Computed values

Compound	Space group	System	Functional	Cell volume per atom [A^3/atom]	experiment
As2OSe2	C2/m	-	HSE06+D3(BJ)	20.3	-
ZrRh2Li	P4/mmm	-	MACE-MPA-0 (machine-learned potential)	15.4	-
NbRhCo2	P4/mmm	-	DFT-PBEsol	12.5	-
Cs2SeF2Cl4	I4/mmm	+0.75% uniaxial strain along [110]	DFT-HSE06	30.6	-
MgLaAuZn	Imm2	-	PET-OMat-S (machine-learned potential)	22.7	-
CuZnScSe3	Cm	-	DFT-r2SCAN	23.8	-
Sn4SSe7	P3m1	-	r2SCAN+rVV10	26.0	-
Sc3AlSi2	Immm	-	DFT-PBEsol	18.3	-
Mg3La	Pm-3m	-	PET-OMAD-S (machine-learned potential)	27.5	Mg3La (Fm-3m): volume 26.29 Å³/atom (diffraction)
CdZn3O4	R-3m	-	DFT-PBEsol	10.5	-
MgCdZnO3	P3m1	-	DFT-r2SCAN	13.3	-
Au2In3Ag	R3m	-	DFT-r2SCAN	22.8	-
HgPb2I3Cl	Cm	-	DFT-PBEsol	44.4	-
Ba4Sn2SeS7	P1	-	MACE-MPA-0+D3(BJ) (machine-learned potential)	29.8	-
Sc2CF2	R-3m	-	SevenNet-l3i5+D3(BJ) (machine-learned potential)	12.8	-
BeMgCd2Te4	P-42m	-0.8% biaxial strain in the (001) plane	DFT-PBEsol	30.3	-